When triclinic ruthenium tetraphosphide is calculated with r2SCAN meta-GGA, the cell volume per atom is 15.7 A^3/atom. Measurements on it find a volume of 15.44 Å³/atom (diffraction).
When rock-salt RbF (space group Fm-3m) is calculated with rVV10, the aggregate shear modulus is 15.3 GPa, the E_iso is 39.5 GPa, the ν_iso is 0.294, the C11 is 70.3 GPa, the C12 is 12.9 GPa and the C13 is 12.9 GPa. In experiments on it, the shear modulus is 12.84 GPa (rock salt, 295 K, Hill average of single-crystal constants, ultrasonic pulse), the Young's modulus is 33.35 GPa (NaCl structure, polycrystal, 298 K, Voigt-Reuss-Hill average of single-crystal constants, from single-crystal elastic constants), the Poisson's ratio is 0.276 (298.15 K), the C11 is 55.2 GPa (NaCl type, single crystal, 298 K) and the C12 is 12.5 GPa (rock salt, single crystal).
When Ca2CuO3 (dicalcium cuprate) (space group Immm) is calculated with revPBE, the bulk modulus K is 102 GPa.
When orthorhombic calcium zirconium trioxide (space group Pnma) is calculated with HSE06 hybrid DFT, the calculated energy band gap is 5.68 eV.
When GaCl3 (gallium chloride) (space group C2/m) is calculated with r2SCAN meta-GGA, the cell volume per atom is 32.0 A^3/atom. Measurements on it find a volume of 29.31 Å³/atom (diffraction).
We ran r2SCANh on Cs2CO3 (space group P21/c) and found that its cell volume per atom is 21.1 A^3/atom. In experiments on it, the volume is 21.21 Å³/atom (diffraction).
We ran r2SCAN+rVV10 on tetragonal spinel lithium zinc niobate (space group P4_322) and found that its cell volume per atom is 10.9 A^3/atom. In experiments on LiZnNbO4 (P4322), the volume is 11.07 Å³/atom (293 K, diffraction).
We ran HSE06+D3 on rhombohedral tetracesium lead hexabromide and found that its calculated lowest direct bandgap is 4.72 eV. When it is measured, the optical gap is 3.6 eV (powder, 295 K, diffuse reflectance).